When Mg₂Pt₄B in Cmmm ((001)-plane biaxial strain: -2%) is calculated with PET-OMAD-S (machine-learned potential), the average volume per atom is 14.3 Å³ per atom.

We ran MS2 on LT-TiPtGe and found that its direction-averaged hole mass mh (harmonic mean) is 0.645 m_0.

We ran PBEsol on Al₄BAs₄Sb in R3m and found that its formation enthalpy is -0.10 eV per atom.

When Pb₂HgS₂Cl₂ in C2/m is calculated with LDA (remark: doubtful: it includes the strain energy of another functional's geometry), the formation enthalpy is -0.74 eV per atom.

We ran r2SCAN+rVV10 on SnSi₂C₂ in R3m and found that its D(E) averaged from about 0.2 eV below to about 0.2 eV above EF is 0.112 states/eV per atom.

We ran r2SCAN+D3(BJ) on AlBiO3 in C2/m and found that its direction-averaged hole mass mh (harmonic mean) is 1.762 m_0.

We ran HSE06+BSE on Li₃PO₄ in I4̄2m and found that its lowest direct exciton binding energy is 1.573 eV, its optical gap (lowest bright exciton) is 7.878 eV and its n at 589 nm including e–h interaction is 1.643. Measurements on Li3PO4 (lithiophosphate, Pmn21) find a refractive index of 1.557 (at 589 nm, middle principal value).

When cubic Ag₂MoO₄ is calculated with HSE06, the average volume per atom is 14.8 Å³ per atom. Experimentally, it has a volume of 14.45 Å³/atom (298 K, diffraction).

When Mn5CoSi6 in Immm is calculated with HSE06 (remark: not the ground state), the D(E) averaged from about 0.4 eV below to about 0.4 eV above EF is 0.217 states/eV per atom, the spin polarization near EF is 2.81 % and the largest local magnetic moment (spin contribution) is 2.821 μB.

We ran PBEsol on V7Mo2 in C2/m (+2.25% biaxial strain in the (100) plane) and found that its average volume per atom is 13.8 Å³ per atom.

We ran r²SCAN on VAu2 in Cmcm (remark: doubtful) and found that its D(E) averaged from about 0.4 eV below to about 0.4 eV above EF is 0.562 states/eV per atom and its largest local magnetic moment (spin contribution) is 2.290 μB.

We ran r²SCAN on ZrRhAl in P6̄2m and found that its formation enthalpy is -0.93 eV per atom.